Calculated properties

Experiment gives unstrained CaAl2Ge2 (P-3m1) a volume of 21.68 Å³/atom (293 K, diffraction). CaAl2Ge2 (P-3m1) (+1.6% uniaxial strain along [0001]) was studied in GGA-PBE, where its cell volume per atom equals 22.2 A^3/atom.

zinc-blende SiGe (F-43m) was studied in GFN1-xTB (tight binding), where its cell volume per atom equals 23.1 A^3/atom.

As measured, unstrained HfN (Fm-3m) has a band gap of 0 eV (a metal, no gap). Within r²SCAN+rVV10, HfN (hafnium(III) nitride) (Fm-3m) (same cell size and shape as NbN) is found to have a theoretical Eg of 0.00 eV.

Within GGA-PBE, 2H-carborundum (P6_3mc) ((0001) biaxial strain, ε = +2%) is found to have an energy difference ΔE with respect to the unstrained lattice of 14.31 meV atom⁻¹ and an average in-plane stress (tensile positive) of 10.75 GPa.

Al2NP (P3m1) ((0001) biaxial strain, ε = -1%) was studied in GGA-PBEsol, where its cell volume per atom equals 14.7 A^3/atom.

A sheet of Sb4Se5S (+1.6% uniaxial strain in its plane, at right angles to a shortest lattice vector) was studied in PBE0@PBE, where its E_vac − E_CBM equals 4.20 eV.

KSc2TaO6 (P4mm) was studied in RPBE, where its theoretical Eg^dir equals 1.750 eV.

HfTi3N4 (C2/m) ((001) biaxial strain, ε = +4.5%) was studied in GFN1-xTB (tight binding), where its cell volume per atom equals 9.9 A^3/atom.

Within PET-MAD-S 1.6 (machine-learned potential), tetragonal Nb4N3 ([110]–[001] shear strain: +1.2%) is found to have an energy difference ΔE with respect to the unstrained lattice of -0.063 meV atom⁻¹ and a shear component of the stress tensor of 0.328 GPa.

Ti2ZrMoC4 (C2/m) was studied in GGA-PBE, where its mean density of states in a window of roughly ±0.2 eV centred on EF equals 0.348 states/eV per atom.

SnCSi6 (P-42m) (uniaxially strained by +1.5% along [001]) was studied in B3LYP (remark: doubtful: the k-points may have missed a band edge, or a crossing of bands), where its theoretical Eg equals 0.79 eV.

B2NP (P-6m2) (P = 3 GPa) was studied in DFT-LDA, where its cell volume per atom equals 11.8 A^3/atom.

In the lab, NbN (Fm-3m) shows a volume of 10.57 Å³/atom (diffraction). Within PBE+rVV10L, rock-salt niobium(III) nitride is found to have a cell volume per atom of 11.0 A^3/atom.

Mg2CdZnO4 (P3m1) was studied in PBE+U, where its softest optical mode frequency at q = 0 (negative if unstable) equals 56.08 1/cm.

Within PET-OMat-S (machine-learned potential), Hf2Nb3N5 (R-3m) is found to have a G_VRH of 98.23 GPa, a Young's modulus E in the Hill approximation of 262.9 GPa, a stiffness matrix element C11 of 405.8 GPa, a stiffness matrix element C12 of 174.3 GPa, a stiffness matrix element C13 of 240.4 GPa and a stiffness matrix element C33 of 319.5 GPa.

Within PW91, zinc-blende SnGe (P = 6 GPa) is found to have an electronic DOS g(EF) of 0.012 states/eV per atom.

Fe2SiP (Pmc2_1) (moments aligned ferromagnetically) was studied in GGA-PBE, where its formation energy equals -0.50 eV atom⁻¹.

Within SevenNet-l3i5 (machine-learned potential), IrPdGe (P-62m) is found to have a G_VRH of 32.73 GPa, a Young's modulus E in the Hill approximation of 92.55 GPa, a stiffness matrix element C11 of 233.7 GPa, a stiffness matrix element C12 of 172.6 GPa, a stiffness matrix element C13 of 154.5 GPa and a stiffness matrix element C33 of 197.5 GPa.

Zn3InAlO6 (R3m) (+2% strain along [0001], no Poisson relaxation) was studied in GGA-PBEsol, where its average nearest-neighbour interatomic distance equals 1.970 Å, its shortest bond length from Zn to its first coordination sphere equals 1.978 Å and its maximum distance from Zn to its first-shell neighbors equals 1.993 Å.

Na2CuF4 (P2_1/c) was studied in PBE+D3 (remark: doubtful), where its conduction-band effective mass equals 4.43 m_e.

Within rSCAN, Pt4SiGe3 (Pm) (+3% biaxial strain in the (100) plane) is found to have a cell volume per atom of 16.6 A^3/atom.

Within PET-MAD-S 1.6 (machine-learned potential), NaMgAs (P4/nmm) is found to have a bulk modulus of 37 GPa.

Within r²SCAN, CaCu5-type SrCu5 (P6/mmm) ((0001) biaxial strain, ε = +3%) is found to have a mean density of states in a window of roughly ±0.2 eV centred on EF of 0.410 states/eV per atom, an energy difference ΔE with respect to the unstrained lattice of 10.75 meV atom⁻¹ and an average in-plane stress (tensile positive) of 3.392 GPa.

Ti2SiGe (C2/m) ([001]–[010] shear strain: +5.4%) was studied in PET-OMAD-S (machine-learned potential), where its energy difference ΔE with respect to the unstrained lattice equals 8.650 meV atom⁻¹ and its shear component of the stress tensor equals 3.521 GPa.